DFT results

HISS gives SrRh2O6 (#162) a highest spin moment of any atom of 0.835 Bohr magnetons.
PBEsol gives a thin film exposing the (010) face of Mn2Ag2AlS6 (≈10-Å-thick layer with the outermost S substituted by Se, indices in the ordered crystal's lattice basis) a highest spin moment of any atom of 2.488 Bohr magnetons.
Measurements on KMnCl3 (orthorhombic, Pnma) find an ordered moment of 3.78 μB (for Mn, 1.4 K). HSE06+SOC predicts that KMnCl3 (#127) (remark: not the ground state) has a highest spin moment of any atom of 4.600 Bohr magnetons and a largest absolute orbital contribution to an atom's magnetic moment of 0.001 Bohr magnetons.
HSEsol predicts that the (110) surface plane of VO2 (#63) (14.0 Å thick film) has a highest spin moment of any atom of 1.599 Bohr magnetons.
rVV10 gives CrSCl (#59) a highest spin moment of any atom of 2.811 Bohr magnetons.
HSE06 predicts that a neutral H interstitial in KLaIn2Cl6 (R3) (30-atom cell) (remark: doubtful) has a highest spin moment of any atom of 0.121 Bohr magnetons.
B3LYP gives Y2CuS2Te2O14 (#2) a highest spin moment of any atom of 0.719 Bohr magnetons.
Experimentally, KCeS2 (R-3m) has an ordered moment of 0.32 μB (delafossite, rhombohedral, for Ce, 0.072 K, neutron powder diffraction). r²SCAN gives delafossite KCeS2 a highest spin moment of any atom of 0.980 Bohr magnetons.